YGaN2 (P4/mmm) | PBEsol | mass density 6.231 g/cm3 | avg. NN distance rNN 2.304 angstrom | unit-cell edge length a 3.285 angstrom | lattice parameter c 4.608 angstrom | average distance from the Y site to its 6 nearest neighbors 2.317 angstrom
SnGe2SiS5 (Cm) | HSE06@PBE | calculated Eg (direct) 1.704 eV
rock-salt lead selenide (Fm-3m) | PBE (remark: without LO-TO splitting) | highest-frequency Γ mode without LO–TO splitting 26 1/cm; vs measured: zone-centre TO phonon = 44 cm⁻¹ (NaCl type, 77 K)
CoNiCu (I4mm), -0.5% uniaxial strain along [110] | PBEsol | unit-cell edge length a 2.461 angstrom | lattice parameter c 10.60 angstrom | mass density 9.376 g/cm3 | avg. NN distance rNN 2.424 angstrom | shortest Cu–X distance (X in the first shell) 2.461 angstrom | longest Cu bond length in the first coordination shell 2.523 angstrom
Cs2LiBiCl6 (Fm-3m) | PBEsol | electron effective mass 0.69 m_e
AlSiGeNbO8 (I-4m2) | SevenNet-l3i5 (machine-learned potential) | lowest zone-center optical phonon frequency (negative if imaginary) -94.04 1/cm
Mg2GeO4 (magnesium orthogermanate) (P-3m1) | MACE-MPA-0 (machine-learned potential) | ΔEf -2.43 eV/atom
KScNb2O6 (Amm2) | LAK | calculated band gap 0.00 eV
WNbS2Te2 (P-6m2) | r2SCAN | electronic density of states near the Fermi level (within about 0.2 eV) 0.658 states/eV per atom
rock-salt HfN (Fm-3m) | PBE+rVV10L | average volume per atom 11.6 Å³/atom; vs measured: volume = 11.53 Å³/atom (diffraction)
Mg3Zn5S4Se4 (Pm), -0.75% uniaxial strain along [010] | MACE-MPA-0 (machine-learned potential) | strain energy per atom 0.268 meV atom⁻¹ | uniaxial normal stress (compression negative) -0.498 GPa
L12 ScGa3 (Pm-3m) | r2SCAN (remark: doubtful) | electronic density of states near the Fermi level (within about 0.2 eV) 0.422 states/eV per atom | average Fermi velocity 6.307 10⁵ m/s
Ba3Mg2Ta3Sb10 (Amm2) | PET-MAD-S 1.6 (machine-learned potential) | average volume per atom 26.9 Å³/atom
AuCuSn2 (Imm2), +1.5% biaxial strain in the (100) plane | PBE | longest Au bond length in the first coordination shell 2.940 angstrom | out-of-plane strain normal to (100) -1.708 %
InGa2PAs2 (P3m1), +1% uniaxial strain along [11-20] | GFN1-xTB (tight binding) | strain energy per atom 0.547 meV atom⁻¹ | uniaxial normal stress (compression negative) 0.700 GPa
ScGeBiTe4, two-dimensional (2D) nanosheet | LDA (remark: doubtful) | electron affinity χ 5.08 eV